HSE06 run on InAl5P3Sb3 (P3m1) finished: bulk modulus = 66 GPa
PBEsol run on Mg8Cu2AlZn (P422), +1% uniaxial strain along [001], other dimensions held (remark: without LO-TO splitting) finished: ω_max(Γ) = 299 1/cm
PET-OMat-S+D3(BJ) (machine-learned potential) run on Sn2PtS3Se3 (P3m1), -1.2% uniaxial strain along [0001] finished: E(ε) − E(0) = 0.260 meV/atom, uniaxial stress (+ tensile, − compressive) = -0.316 GPa
HSE06 run on W3Al4 (I4/mmm) finished: average volume per atom = 15 Å³ per atom
HSE06 run on B11 TiAu (P4/nmm), under uniaxial strain of +1.6% in the [001] direction finished: lowest ω_opt(Γ) (< 0 if imaginary) = 103.6 1/cm
r2SCAN run on CaMgSe2 (R-3m) finished: computed band gap E_g = 2.9 eV
HSE06 run on HfW2NbSi4 (Pmm2) (remark: doubtful: it includes the strain energy of another functional's geometry) finished: formation enthalpy = -0.2 eV/atom
HSE06 run on Rb2VF4 (I4/mmm), (001) biaxial strain, ε = +1% finished: highest Gamma-point phonon wavenumber of the calculated cell = 470.2 1/cm, maximum site-projected spin moment = 2.440 μ_B, E(ε) − E(0) = 1.140 meV/atom, mean biaxial stress (tension positive) = 1.024 GPa
HSE06 run on yttrium trialuminide (YAl3) (R-3m) finished: computed band gap E_g = 0.0 eV
r2SCAN+rVV10 run on Ga3BP4 (P-4m2) finished: computed band gap E_g = 0.9 eV
r2SCAN run on Zr2TiN (Immm) finished: cell length a = 3.326 Å, lattice parameter b = 4.082 Å, unit-cell parameter c = 9.971 Å, density = 5.994 g/cc, avg. NN distance r_NN = 2.148 Å
PBEsol run on CsRbO2 (Imm2) finished: m_h* (harmonic average over directions) = 1.793 m₀, Hill shear modulus = 6.25 GPa, modulus of elasticity (Hill average) = 17.40 GPa, Poisson's ratio (Voigt–Reuss–Hill average) = 0.391, longitudinal sound velocity v_l (polycrystalline) = 2.817 km/s
LDA run on Ti2InC (P63/mmc), -2.25% uniaxial strain along [0001] finished: electronic DOS in a window of about ±0.2 eV centered on the Fermi energy = 0.306 states/eV per atom, E(ε) − E(0) = 6.171 meV/atom, uniaxial stress (+ tensile, − compressive) = -6.005 GPa
r2SCAN run on Hg2Ge2P3Bi (C2) finished: formation enthalpy = 0.1 eV/atom
SOGGA run on InGaSb2 (P-4m2), shear strain of +5.4% between the [110] and [001] directions finished: E(ε) − E(0) = 8.369 meV/atom, shearing stress = 1.636 GPa
r2SCAN run on ZrTiW4Mo6 (C2/m), on the lattice of ZrTiV4Mo6 (remark: without LO-TO splitting) finished: ω_max(Γ) = 318 1/cm
r2SCAN run on K2PbBr4 (C2/m) finished: CBM effective mass = 0.64 m₀
r2SCAN run on Ga3SbN3As (P3m1) (remark: without LO-TO splitting) finished: ω_max(Γ) = 713 1/cm
PBEsol run on Pt2AgZn (Pmm2) finished: lowest ω_opt(Γ) (< 0 if imaginary) = 78.17 1/cm, e-ph coupling constant = 0.186, mean free path l_e of conduction electrons at 300 K = 18.48 nm
r2SCAN+rVV10+SOC run on MgPb3S4 (C2/m) finished: formation enthalpy = -0.9 eV/atom
optPBE-vdW run on Ag2CdGeS3Se (Cm) finished: computed smallest valence-to-conduction band gap at the same k-point = 0.224 eV
r2SCAN+D3(BJ)-ATM run on Nb2SbAu9 (P-3m1) (remark: doubtful: a missing or small moment may come from starting with too little spin, or none) finished: formation enthalpy = 0.2 eV/atom
TASK run on KNaSb2O4 (C2) finished: CBM effective mass = 0.67 m₀
LDA run on YNiSb (F-43m) finished: average volume per atom = 20 Å³ per atom [measured: volume = 20.96 Å³/atom (diffraction)]
PBEsol run on Hf2PdH2 (I4/mmm) finished: electronic DOS in a window of about ±0.2 eV centered on the Fermi energy = 0.632 states/eV per atom, intraband plasma frequency ω_p (isotropic average) = 5.099 eV, Drude plasma frequency for light polarized in the basal plane = 5.219 eV, free-carrier plasma energy in the c direction = 4.850 eV, orientation-averaged ρλ product = 8.683 10⁻¹⁶ Ω m², ρλ perpendicular to the c-axis = 8.407 10⁻¹⁶ Ω m²
PBEsol run on CaMg2Pt2 (I4/mmm), in the unit cell of CaMg2Au2 finished: phonon-limited in-plane resistivity ρ_ab at 300 K = 15.19 μΩ·cm, phonon-limited resistivity along the c axis at 300 K = 4.766 μΩ·cm, e-ph coupling constant = 0.228, mean free path l_e of conduction electrons at 300 K = 17.42 nm
optB88-vdW run on Zr3Te (Pm-3m) (remark: doubtful: it includes the strain energy of another functional's geometry) finished: formation enthalpy = -0.3 eV/atom
r2SCAN run on TaNbW10 (P-1) finished: computed band gap E_g = 0.0 eV
HSE06 run on YZrAs (P4/nmm) finished: lowest ω_opt(Γ) (< 0 if imaginary) = 118.3 1/cm
MACE-MPA-0 (machine-learned potential) run on Ce2NBi (P4/nmm) finished: formation enthalpy = -1.2 eV/atom
MACE-MPA-0 (machine-learned potential) run on ScNiCuAl (F-43m) finished: lowest ω_opt(Γ) (< 0 if imaginary) = 109.6 1/cm
HSE06 run on Cd2Ni3Si (R-3m) (remark: without LO-TO splitting) finished: ω_max(Γ) = 366 1/cm